Calculations on tetragonal GeC3 in P-4m2 with PET-OMAD-S (machine-learned potential) yield a B0 of 263 GPa.

Calculations on LiNiPO4 in Pnma with GGA-PBEsol (remark: not the ground state) yield a magnetization M of 0.29 μB/atom.

With GGA-PBE, we obtain for rhombohedral TiCr3Si4 in R3 a formation energy from the elements of -0.33 eV per atom.

With GGA-PBEsol, we obtain for monoclinic SiCO4 in P21 (+0.8% biaxial strain in the (010) plane) a ΔE vs. the undeformed cell of 0.702 meV/atom and a mean biaxial stress (tension positive) of 1.290 GPa.

Calculations on Ga3Al5As8 in P3m1 (+2.4% biaxial strain in the (11-20) plane, other dimensions held) with PBE0@PBE yield a calculated direct band gap of 1.982 eV.

Calculations on orthorhombic RuWO4 in Cmmm with PET-OMAD-S (machine-learned potential) yield a volume per atom of 10.8 Å³/atom.

With GGA-PBEsol, we obtain for trigonal Al2Mg in P-3m1 (on the lattice of CdAl2) a mean Fermi speed of 11.65 10⁵ m/s.

With GLLB-SC, we obtain for GaAlBN3 in P3m1 (at 1.5 GPa) a calculated energy gap of 4.97 eV.

With SCAN, we obtain for fcc Ti an electronic DOS in a window of about ±0.2 eV centered on the Fermi energy of 1.584 states/eV per atom, a mean Fermi speed of 3.500 10⁵ m/s, a G_VRH of 38.82 GPa, a Young's modulus (Voigt–Reuss–Hill average) of 103.8 GPa, an elastic tensor component C11 of 145.4 GPa and an elastic tensor component C12 of 87.16 GPa. Experimentally, Ti (alpha, hcp, P63/mmc) has a shear modulus of 44 GPa (commercially pure). Experimentally, Ti (hcp) has a Young's modulus of 116 GPa (average).

With HSE06@PBE, we obtain for trigonal MoWS3Se in P3m1 (+0.5% biaxial strain in the (0001) plane) a calculated direct band gap of 2.199 eV.

With PBE0@PBE, we obtain for tetragonal TaK2SbO6 in P4/mmm a calculated energy gap of 3.01 eV.

Calculations on SnGe2Si3N8 in Pm with SCAN yield a harmonic average of the effective mass of holes over crystal directions of 1.381 m0.

Calculations on monoclinic MoHfTi2C4 in P2/m with PET-MAD-S 1.6 (machine-learned potential) yield a volume per atom of 10.7 Å³/atom.

With GFN1-xTB (tight binding), we obtain for tetragonal Al2Ga2SbAs3 in P-4m2 (remark: without LO-TO splitting) a highest Γ-point phonon frequency of 362 cm⁻¹.

Calculations on trigonal Sn6Cu5Au in P-3m1 (at 4 GPa) with r²SCAN yield a volume per atom of 18.6 Å³/atom.

Calculations on monoclinic InGdO3 in C2/m with SevenNet-l3i5 (machine-learned potential) yield a wavenumber of the lowest-lying optical phonon at the Brillouin zone centre (negative if imaginary) of 55.72 cm⁻¹.

With GGA-PBEsol, we obtain for Mg2TiHfO6 in R3 a calculated density of 5.727 g cm⁻³, an average distance from each atom to its closest neighbor of 1.966 Å, a cell length a of 5.172 Å, a unit-cell edge length c of 13.93 Å and a mean distance between the hafnium site and the 6 closest atoms of 2.080 Å.

Calculations on GeSi3O8 in Cmmm (+0.8% biaxial strain in the (001) plane) with rigid-ion Morse (force field) yield a volume per atom of 8.7 Å³/atom.

With GGA-PBEsol, we obtain for Pt3Zn3Sn2 in Pm a volume per atom of 16.9 Å³/atom.

Calculations on tetragonal SnPbLi2Te4 in I-4 with GGA-PBEsol (remark: without LO-TO splitting) yield a highest Γ-point phonon frequency of 331 cm⁻¹.

Calculations on rhombohedral ordered Sc0.625Al0.375N in R-3m (at 4 GPa) with GGA-PBEsol (remark: doubtful: the gap is so narrow that the bands may be inverted) yield an electron band mass of 0.30 m0.

Calculations on rhombohedral ordered Ga1.5Al0.5O3 in R3 (-0.75% uniaxial strain along [0001]) with GLLB-SC yield a calculated energy gap of 5.74 eV. As measured, Ga1.5Al0.5O3 (alloy, monoclinic beta, C2/m) has a band gap of 5.15 eV (film, XPS energy loss onset).

Calculations on hexagonal Sc2O2S in P63/mmc with GGA-PBEsol yield an electron band mass of 0.78 m0.

With SevenNet-0 (machine-learned potential), we obtain for trigonal TiZrHfN3 in P3m1 a wavenumber of the lowest-lying optical phonon at the Brillouin zone centre (negative if imaginary) of 103.0 cm⁻¹.

With MACE-MPA-0 (machine-learned potential), we obtain for monoclinic Ti3ZrSi3Ge in Pm a formation energy from the elements of -0.74 eV per atom.

Calculations on tetragonal IrNa4O4 in I4/m (-2.4% uniaxial strain along [110]) with GGA-PBE (remark: doubtful) yield a calculated energy gap of 0.42 eV.

With GGA-PBE, we obtain for beta-TiCl3 in P63/mcm a calculated energy gap of 0.00 eV.

With PET-OMat-S (machine-learned potential), we obtain for alpha-InCuSe2 a volume per atom of 25.4 Å³/atom. When it is measured, the volume is 24.29 Å³/atom (diffraction).

Calculations on a 2D sheet of ReSTe with LDA yield an electronic DOS in a window of about ±0.2 eV centered on the Fermi energy of 0.864 states/eV per atom.

With GGA-PBE, we obtain for ZrSiO4 in F-43m a calculated density of 2.135 g cm⁻³, an average distance from each atom to its closest neighbor of 1.689 Å, a cell length a of 8.293 Å and a mean distance between the zirconium site and the 4 closest atoms of 1.956 Å. Measurements on ZrSiO4 (zircon, I41/amd) find a density of 4.6 g/cm³ (298 K).

Calculations on tetragonal WZrO5 in I4mm with revPBE yield a calculated direct band gap of 1.322 eV.

Calculations on tetragonal Fe2Li2PAs in P4mm (+1% biaxial strain in the (110) plane) with GGA-PBEsol yield a volume per atom of 13.9 Å³/atom.